With DFT (PBEsol), we obtain for YNbO4 (yttrium orthoniobate) [P2/c, #13] (biaxially strained by +2% in the (010) plane) an energy relative to the unstrained cell of 9.093 meV/atom and a mean in-plane stress, positive in tension of 6.074 GPa.
Calculations on MgAuAl [F-43m] with DFT (r2SCAN) yield a density of states within about 0.2 eV of the Fermi level of 0.385 states/eV per atom and a mean Fermi velocity of 10.59 10⁵ m/s.
Calculations on BeNi [Pm-3m, #221] with DFT (PBE) yield a density of states within about 0.2 eV of the Fermi level of 0.486 states/eV per atom and a mean Fermi velocity of 4.277 10⁵ m/s.
Calculations on CuAlS2 (copper aluminium disulphide) [Amm2, #38] with WC (remark: doubtful: it includes the strain energy of another functional's geometry) yield a formation energy of -0.5 eV per atom.
Calculations on CrVO4 (chromium(III) vanadate) [Pmn2_1, #31] with DFT (PBEsol) yield a formation energy of -2.1 eV per atom.
With rVV10, we obtain for SbNiS3 [C2/m, #12] a lowest optical phonon at the zone centre (negative if imaginary) of 58.58 cm⁻¹.
Calculations on BaMgSe2 [R-3m, #166] with DFT-LDA yield a hole mass (harmonic mean over directions) of 0.334 m_e.
When unstrained SiC (P3m1) is measured, the volume is 10.35 Å³/atom (diffraction). Calculations on 14H-carborundum (uniaxial [11-20] strain of +1.6%) with PET-MAD-S 1.6 (machine-learned potential) yield a volume of 10 Å³ per atom.
Calculations on BiAlO3 [R3m, #160] (biaxially strained by -2% in the (0001) plane) with DFT (PBE) yield an electron effective mass of 0.31 electron masses.
With PBE+D3(BJ), we obtain for AlB2N3 [P-6m2, #187] (remark: doubtful) a lattice constant c of 20.28 Å.
With DFT (PBEsol), we obtain for TaCo2 [Fd-3m, #227] (biaxially strained by -0.5% in the (111) plane) a theoretical band gap of 0.0 eV.
With r2SCAN0, we obtain for Ba2LaNbO6 [Fm-3m] a theoretical band gap of 5.5 eV.